Calculated properties

Ca2Tc3O8 (space group C2/m) was studied in DFT-r2SCAN, where its mean atomic volume equals 12.6 Å3/atom.
La2Pd2Pt4Si (space group I4/mmm) was studied in DFT-r2SCAN, where its mean atomic volume equals 18.9 Å3/atom.
C8H4F4N2O4 (space group C2/c) was studied in r2SCAN+rVV10, where its mean atomic volume equals 10.2 Å3/atom. In the lab, it shows a volume of 10.95 Å³/atom (299 K, diffraction).
Within r2SCAN+U, CuNiSnO4 (space group Imma) is found to have a mean atomic volume of 11.2 Å3/atom.
Within DFT-r2SCAN, Cu4Gd4K2S9 (space group C2/m) is found to have a mean atomic volume of 21.6 Å3/atom.
Sn4PdNi3Sr2 (space group P-4m2) was studied in DFT-r2SCAN, where its mean atomic volume equals 21.3 Å3/atom.
Within r2SCAN+rVV10, RhBa2SbN (space group P4/mmm) is found to have a mean atomic volume of 27.1 Å3/atom.
AuRb4BrCl2 (space group I4/mmm) was studied in r2SCAN+rVV10, where its mean atomic volume equals 37.7 Å3/atom.
Within DFT-r2SCAN, RbHSeO4 (space group P1) is found to have a mean atomic volume of 16.1 Å3/atom. Experimentally, it has a volume of 16.14 Å³/atom (diffraction).
Mo6MnTe6 (space group C2/m) was studied in r2SCAN+rVV10, where its mean atomic volume equals 24.9 Å3/atom.
Within DFT-r2SCAN, Ba4Pu3O10 (space group I4/mmm) is found to have a mean atomic volume of 17.6 Å3/atom.
BiLaNa2Te4 (space group P2/m) was studied in r2SCAN+rVV10, where its mean atomic volume equals 33.2 Å3/atom.
Within r2SCAN+rVV10, SrRu4Bi12 (space group Im-3) is found to have a mean atomic volume of 26.8 Å3/atom.
Within DFT-r2SCAN, ordered Ta2.5Nb2.5Rh (space group C2/m) is found to have a mean atomic volume of 17.2 Å3/atom.
PuNaCs2Cl6 (space group I4/m) was studied in r2SCAN+U, where its mean atomic volume equals 32.4 Å3/atom.
Within DFT-r2SCAN, TlSr2Nb3O10 (space group P4/mmm) is found to have a mean atomic volume of 14.7 Å3/atom.
Within DFT-r2SCAN, PbO2 (space group C2/m) is found to have a mean atomic volume of 14.7 Å3/atom. Experimentally, PbO2 (P42/mnm) has a volume of 13.88 Å³/atom (diffraction).
NiCo2Ti2 (space group Cmcm) was studied in DFT-r2SCAN, where its mean atomic volume equals 12.8 Å3/atom.
Th3NH5 (space group C2/c) was studied in DFT-r2SCAN, where its mean atomic volume equals 14.2 Å3/atom.
TlZnPO4 (space group P21) was studied in DFT-r2SCAN, where its mean atomic volume equals 15.0 Å3/atom.
Within DFT-r2SCAN, alpha-SnMnLi2S4 is found to have a mean atomic volume of 22.1 Å3/atom.
Within r2SCAN+rVV10, YbICl2 (space group C2/m) is found to have a mean atomic volume of 33.0 Å3/atom.
ordered Cs2Cd0.5Zn0.5Pb (space group C2/m) was studied in DFT-r2SCAN, where its mean atomic volume equals 46.7 Å3/atom.
Within r2SCAN+U+rVV10, Tl2CoI4 (space group P21/m) is found to have a mean atomic volume of 38.6 Å3/atom.